DFT results

1. cubic BaCaSn₂O₆ (space group Fm3̄m, cubic): PBEsol density 6.235 g/cm³, mean distance to the nearest neighbour 2.210 Å, lattice constant a 8.164 Å, mean distance from the Sn site to its 6 nearest neighbours 2.041 Å
2. MoBr6 (space group Im-3m): r²SCAN+rVV10 density 3.373 g/cm³, mean distance to the nearest neighbour 2.459 Å, lattice constant a 8.274 Å, mean distance from the Br site to its first shell of neighbours 2.459 Å
3. trigonal In₆P₃As₂Sb (space group P3m1, trigonal): PBE density 5.021 g/cm³, mean distance to the nearest neighbour 2.628 Å, lattice constant a 4.333 Å, lattice constant c 21.43 Å, mean distance from the In site to its 4 nearest neighbours 2.664 Å
4. monoclinic WGeSi₂O₈ (space group Pm, monoclinic): PBE density 6.624 g/cm³, mean distance to the nearest neighbour 1.828 Å, lattice constant a 4.465 Å, lattice constant b 2.742 Å, lattice constant c 9.024 Å, β of the conventional cell 91.40 °
5. cubic Cr (space group Fm3̄m, cubic): PBEsol density 7.527 g/cm³, mean distance to the nearest neighbour 2.532 Å, lattice constant a 3.580 Å, shortest distance from Cr to another atom 2.532 Å; vs lab value: a = 3.68 Å (diffraction); Cr (Im-3m): density = 7.19 g/cm³ (at STP)
6. Sr2TiSnO6 (space group P4/mmm): r²SCAN density 5.708 g/cm³, mean distance to the nearest neighbour 2.131 Å, lattice constant a 3.999 Å, lattice constant c 7.965 Å, mean distance from the Sr site to its 12 nearest neighbours 2.824 Å
7. Tl6WO6 (space group R-3): PBE density 7.951 g/cm³, mean distance to the nearest neighbour 2.155 Å, lattice constant a 9.757 Å, lattice constant c 11.45 Å, mean distance from the W site to its 6 nearest neighbours 1.953 Å
8. tetragonal Ba₂ZrTiO₆ (space group P4mm, tetragonal): PBE density 5.957 g/cm³, mean distance to the nearest neighbour 2.197 Å, lattice constant a 4.152 Å, mean distance from the Ba site to its 4 nearest neighbours 2.864 Å